compound, space group, system, measured, functional, remark, result
Co₃PdSi₄, R3, at 4 GPa, -, DFT (PBEsol), -, cell parameter a 6.287 angstrom; length of lattice vector c 7.832 angstrom; ρ_calc 7.350 g/cm^3; mean NN distance 2.321 angstrom; smallest first-neighbour distance of cobalt 2.309 angstrom; d_max from Co to its first coordination shell 2.775 angstrom
CdS, P63mc, -, CdS (F-43m): volume 24.81 Å³/atom (diffraction), MACE-MPA-0+D3(BJ) (machine-learned potential), -, cell volume per atom 25.3 Å3/atom
cubic Hf₃N₄, -, -, -, MACE-MPA-0 (machine-learned potential), -, formation enthalpy -1.67 eV per atom
ordered AlP₀.₇₅As₀.₂₅, R3m, +6.75% shear strain between [1-100] and [0001], -, GW (G0W0 from PBEsol), -, theoretical minimum direct band gap 2.601 eV
La₂PbTiO₆, R3̄, +3.6% biaxial strain in the (0001) plane, -, PW91, -, theoretical band gap 2.10 eV
V₅Si₂C, I4/mcm, -, -, DFT (PBE), -, magnetic moment 0.00 μ_B/atom
YScIn₂N₄, Cm, -, -, LAK, -, theoretical band gap 1.78 eV
In₅BN₆, P31m, -, -, GFN1-xTB (tight binding), without LO-TO splitting, highest-frequency Γ mode without LO–TO splitting 739 cm-1
ZrSe₂, Pca2₁, -, "ZrSe2 (1T, P-3m1): band gap 1.1 eV", HSE06@PBE, -, theoretical band gap 1.38 eV
ZrSn₂O, Cmmm, -, -, LAK, -, electronic density of states near the Fermi level (within about 0.2 eV) 0.338 states/eV per atom
Ti₄NbN₅, Immm, -, -, SevenNet-0 (machine-learned potential), without LO-TO splitting, highest-frequency Γ mode without LO–TO splitting 547 cm-1
ordered Rb₀.₅Li₀.₅TaO₃, R32, at 5 GPa, -, DFT (PBEsol), -, theoretical band gap 2.42 eV
ordered Sn₀.₁₂₅Ge₀.₈₇₅, Cm, +4.5% shear strain between [010] and [100], -, DFT (PBE), -, electronic density of states near the Fermi level (within about 0.2 eV) 0.048 states/eV per atom; strain energy 5.230 meV/atom; shear stress component 1.454 GPa
Sr₂HfPbO₆, Fm3̄m, -, -, DFT-LDA, -, theoretical minimum direct band gap 2.394 eV
AsGaSe2Te, R3m, -, -, optB88-vdW, doubtful: it includes the strain energy of another functional's geometry, formation enthalpy -0.15 eV per atom
CoRu, R-3m, on the lattice of CoFe, -, DFT-LDA, -, magnetic moment 0.00 μ_B/atom
Pb3S2Se, I4/mmm, -0.5% biaxial strain in the (001) plane, -, PET-OMat-S (machine-learned potential), -, cell volume per atom 27.9 Å3/atom
Ti3Co3GeSi2, P-62m, +0.8% biaxial strain in the (0001) plane, -, PW91, -, electronic density of states near the Fermi level (within about 0.2 eV) 0.819 states/eV per atom
Y₂AlN₃, R3, -, -, DFT-LDA, doubtful, electron effective mass m* 0.72 m_e
AgGaSeTe, P3m1, -2.4% uniaxial strain along [0001], -, PET-OMat-S (machine-learned potential), -, strain energy 2.250 meV/atom; applied uniaxial stress (σ > 0 for tension) -1.366 GPa
HfZrCu2Si4, P4mm, -1% biaxial strain in the (001) plane, -, DFT (PBE), -, cell volume per atom 15.3 Å3/atom
ordered Na₀.₅Li₀.₅I₃O₈, P4̄, at 10 GPa, -, HSE06+D3(BJ), -, theoretical band gap 3.79 eV
YNi₂Si₂, I4/mmm, +1.6% uniaxial strain along [100], -, DFT-LDA, -, theoretical band gap 0.00 eV
MgCdSSe, P3m1, -, -, PBEsol+D3(BJ), -, electron effective mass m* 0.16 m_e